| Compound | Symmetry | Case | Theory | Remark | Result | expt. |
|---|---|---|---|---|---|---|
| alpha-manganese telluride | P6$_3$/mmc | (11-20) facet, 6.3 Å thick film | LDA | not the ground state | work function 4.8 eV | MnTe (P63/mmc): work function = 5.14 eV (film, UPS) |
| Ca2Cl3Br | P-6m2 | (11-20) surface, 9.4 Å film | revPBE+D3(BJ) | - | calculated band gap 4.3 eV | - |
| ScBiSb$_2$Se$_3$Te$_3$ | Pm | - | WC | doubtful: it includes the strain energy of another functional's geometry | energy of formation -0.5 eV per atom | - |
| lithium thiophosphate | I-42m | (100) facet, 11.1 Å thick film | PBEsol0 | - | calculated smallest direct gap 4.087 eV | - |
| rock salt magnesium selenide | - | (001) facet, 10.9 Å thick film | revPBE | - | ionization potential 5.3 eV | - |
| PtPdSi | F-43m | (110) surface, 10.1 Å film | GGA-PBEsol | - | density of states within about 0.2 eV of the Fermi level 0.398 states/eV per atom | - |
| TiSi$_3$C$_4$ | P3m1 | C-site N (site 4 of 4), substitution level 1/16 | HSE03 | - | calculated widest gap near the Fermi level 1.375 eV; calculated gap between filled and empty levels 0.000 eV | - |
| SbNbS4 | P-6m2 | W substituting for Nb, 14.3% W | vdW-DF | - | density of states within about 0.4 eV of the Fermi level 0.507 states/eV per atom | - |
| LaMnSi$_2$ | Cmcm | - | GGA-PBEsol | - | lattice constant a 4.107 Å; lattice constant b 17.52 Å; lattice constant c 3.992 Å | a = 4.191, b = 17.68, c = 4.073 Å (293 K, diffraction, on the paper's own axes) |
| ordered PbS$_{0.75}$Se$_{0.25}$ | Cmmm | +1.5% in-plane biaxial strain, (001)-oriented (pseudocubic {110}) | LDA | - | calculated widest gap near the Fermi level 0.241 eV; calculated gap between filled and empty levels 0.241 eV | - |
| PbP$_6$ | P-1 | - | GGA-PBEsol | doubtful | volume 19 Å³ per atom | - |
| tungsten disulfide | - | 2D slab | GGA-PBEsol | - | calculated widest gap near the Fermi level 1.803 eV; calculated gap between filled and empty levels 1.803 eV | - |